Simulation summary

Compound	Space group	Case	Theory	Remark	Result	experiment
MgBi	P-6m2	-1% biaxial strain in the (0001) plane	PET-OMAD-S (machine-learned potential)	-	average volume per atom 27 A^3/atom	-
trigonal HfSiC₂	P3m1	-	MACE-MPA-0 (machine-learned potential)	-	average volume per atom 13 A^3/atom	-
tetragonal Ba₃ZrTi₂O₉	P4mm	-	r²SCAN	-	a-axis length 4.080 Å; lattice parameter c 12.19 Å; density 6.077 g/cm^3; average nearest-neighbor distance 2.159 Å	-
tetragonal Y₂MnCoPb₂	P-4m2	-	LDA (VWN)	-	D(E_F) 0.949 states/eV per atom; spin polarisation of the electronic states near the Fermi level 31.02 %; maximum site-projected spin moment 3.213 μB	-
trigonal Ga₃Sc₂AlPN₅	P3	biaxial ε_∥ = +4.5%, (11-20) plane	LDA	-	orientationally averaged effective hole mass (harmonic average) 0.421 m0	-
tetragonal BaFCl	P4/nmm	biaxial ε_∥ = -0.5%, (100) plane	AM05	-	average volume per atom 23 A^3/atom	unstrained BaFCl (P4/nmm): volume = 23.56 Å³/atom (diffraction)
rhombohedral ordered Si₃.₅Ge₁.₅C₂	R3m	-	GGA-PBE	-	DOS within ~0.4 eV of E_F 0.230 states/eV per atom	-
wurtzite GaAs	P63mc	-0.75% uniaxial strain along [0001]	GGA-PBEsol	-	a-axis length 4.016 Å; lattice parameter c 6.558 Å; density 5.244 g/cm^3; average nearest-neighbor distance 2.459 Å; shortest As–X distance (X in the first shell) 2.459 Å; longest As–neighbour distance in the first coordination sphere 2.461 Å	unstrained GaAs (F-43m): density = 5.3 g/cm³ (298 K); unstrained GaAs (P63mc): a = 3.989, c = 6.564 Å (powder)
tetragonal CuGe₂	I4/mmm	-	GGA-PBEsol	-	average volume per atom 16 A^3/atom	-
tetragonal ordered AlP₀.₈As₀.₂	I-4	biaxial ε_∥ = -1%, (001) plane	GGA-PBE	-	electron effective mass 0.32 m0	-
rhombohedral ordered Sn₁.₅Ge₁.₅As₄	R3	ε_[0001] = -3%, uniaxial	GGA-PBE	-	a-axis length 12.81 Å; lattice parameter c 7.618 Å; density 5.396 g/cm^3; average nearest-neighbor distance 2.542 Å; shortest Ge–X distance (X in the first shell) 2.484 Å; longest Ge–neighbour distance in the first coordination sphere 2.551 Å	-
tetragonal WCu	P4/mmm	-3% biaxial strain parallel to (001), zero out-of-plane strain	GGA-PBE	doubtful	average in-plane stress (σ_xx + σ_yy)/2 (tensile > 0) -18.38 GPa	-
Sr3Ti2NbO9	P4/mmm	-	SevenNet-l3i5 (machine-learned potential)	-	elastic constant C44 73.71 GPa	-
tetragonal Li₂VTe₂	P-4m2	-	rSCAN	-	net magnetization 0.6 μ_B/atom	-
cubic IrO₂	Pa-3	-	LDA	-	DOS within ~0.4 eV of E_F 0.600 states/eV per atom; Voigt–Reuss–Hill shear modulus 161.8 GPa; polycrystalline Young's modulus (Hill) 420.9 GPa; elastic constant C11 531.0 GPa; elastic constant C12 263.2 GPa; elastic constant C44 183.6 GPa	-
trigonal ordered Sn₀.₅Si₀.₅S₀.₅Se₁.₅	P3m1	-	PBE0	doubtful: the step to a band edge, which was taken from another method's bands, may not hold here	calculated energy gap 1.3 eV	-
monoclinic HfO₂	P2₁/c	+2.4% biaxial strain parallel to (001), zero out-of-plane strain	r²SCAN	-	calculated E_g (direct) 4.601 eV	unstrained HfO2 (monoclinic, P21/c): smallest direct gap = 5.61 eV (powder, 300 K, diffuse reflectance)
PtTa4C4Sn	P3m1	-	MACE-MPA-0 (machine-learned potential)	without LO-TO splitting	highest Γ-point phonon frequency 490 cm^-1	-
zinc-blende CdSe	-	ε_[110] = -1%, uniaxial	LDA	-	density 5.854 g/cm^3; average nearest-neighbor distance 2.602 Å; shortest Se–X distance (X in the first shell) 2.602 Å; longest Se–neighbour distance in the first coordination sphere 2.604 Å; average strain perpendicular to the loading direction 0.361 %	unstrained CdSe (zinc blende, F-43m): density = 5.66 g/cm³
trigonal ordered Mg₀.₅Zn₀.₅O	P3m1	P3m1 ordering, 50% unlike pairs	MACE-MPA-0 (machine-learned potential)	-	relative energy taking the P3m1 atomic ordering with 33% unlike-species pairs as zero -2.955 meV/atom	-
orthorhombic PtPd₂Ni₃Si₃	Amm2	-	GGA-PBE	-	calculated energy gap 0.0 eV	-
RbZn4As3	P4/mmm	-0.8% uniaxial strain along [110]	PBEsol+D3(BJ)	-	average volume per atom 21 A^3/atom	unstrained RbZn4As3 (P4/mmm): volume = 22.52 Å³/atom (200 K, diffraction)
orthorhombic ordered Hf₀.₂₅Zr₀.₂₅Ti₀.₅O₂	C222	biaxial ε_∥ = +2%, (100) plane	r²SCAN	doubtful	orientationally averaged effective hole mass (harmonic average) 3.094 m0	-
trigonal LaAl₂Zn₂	P-3m1	-	GGA-PBE	-	density 4.697 g/cm^3; average nearest-neighbor distance 2.679 Å; a-axis length 4.333 Å; lattice parameter c 7.039 Å; average of the 4 shortest interatomic distances from the Zn site 2.580 Å	-